According to r²SCAN, Ni2FeGe (P4/mmm, #123) (biaxially strained by +2% in the (001) plane, cell otherwise fixed) (remark: not the ground state) has a net moment of 0.9 μB per atom.

According to DFT-LDA, rutile MoO2 (P42/mnm) has a net moment of 0.2 μB per atom.

According to WC+SOC, CoTi (Pm-3m) (on the lattice of CoFe) (remark: doubtful) has a net moment of 0.0 μB per atom.

At the GGA-PBEsol level, MnBaPAs (I4/mmm, #139) (biaxially strained by +1.6% in the (110) plane, cell otherwise fixed) shows a net moment of 0.0 μB per atom.

According to revPBE, tetrataenite (FeNi) (+1.5% [001] uniaxial strain, lateral dimensions fixed) has a net moment of 1.6 μB per atom. Experiment gives unstrained FeNi (alloy, Fm-3m) a saturation moment per atom of 1.64 μB (magnetic induction).

According to GGA-PBEsol, FeY2NaO6 (R-3, #148) has a net moment of 0.3 μB per atom.

According to r²SCAN, iron distannide (P4/mmm, #123) has a net moment of 0.7 μB per atom.

According to PBE+D2, tetramanganese nitride (Pm-3m, #221) (remark: doubtful) has a net moment of 0.3 μB per atom. Experiment gives Mn4N (Pm-3m) a saturation moment per atom of 0.234 μB (4.2 K, ferromagnetic component, neutron diffraction).

According to GGA-PBE, Fe4PtNi3 (C2/m) has a net moment of 1.6 μB per atom.

At the optB88-vdW level, CrPI (P-6m2, #187) (constrained to the MoPI lattice) shows a net moment of 1.0 μB per atom.

According to PBE+U, Ag5HgVO6 (P-31c) has a net moment of 0.0 μB per atom.

According to GGA-PBEsol, TiKSe2 (R3m, #160) (biaxially strained by -4.5% in the (0001) plane, cell otherwise fixed) has a net moment of 0.0 μB per atom.

According to r²SCAN, Cr2VCa4O10 (Cm, #8) has a net moment of 0.3 μB per atom.

At the AM05 level, PdPt8Fe7 (Cmmm, #65) shows a net moment of 1.5 μB per atom.

According to HSE, cerium hexaboride (Pm-3m, #221) has a net moment of 0.1 μB per atom.

According to PBE+U, NbCrPbBaO6 (F-43m, #216) has a net moment of 0.3 μB per atom.

At the PBE+D3(BJ) level, VZrS2Se2 (P-3m1) shows a net moment of 0.2 μB per atom.

According to rSCAN, Ni2PtFe (P4mm, #99) has a net moment of 1.2 μB per atom.

According to r²SCAN, magnesium manganese(III) oxide (Fddd, #70) has a net moment of 0.0 μB per atom. As measured, MgMn2O4 (phase not stated) has a saturation moment per atom of 0.029 μB (4.2 K, approximate).

At the GGA-PBEsol level, PdCoFe (P3m1, #156) ([0001] axis strained uniaxially by -1%) shows a net moment of 1.6 μB per atom.

At the MS2 level, Cr2SeTe (P4mm, #99) shows a net moment of 0.1 μB per atom.

At the GGA-PBEsol level, FeBiSc2O6 (Cm, #8) (+2% biaxial strain parallel to (001)) shows a net moment of 0.5 μB per atom.

According to DFT-LDA, rutile vanadium(IV) oxide (antiferromagnetic order between adjacent (001) planes) has a net moment of 0.0 μB per atom.

At the DFT-LDA level, WVMo2S8 (P-6m2) shows a net moment of 0.0 μB per atom.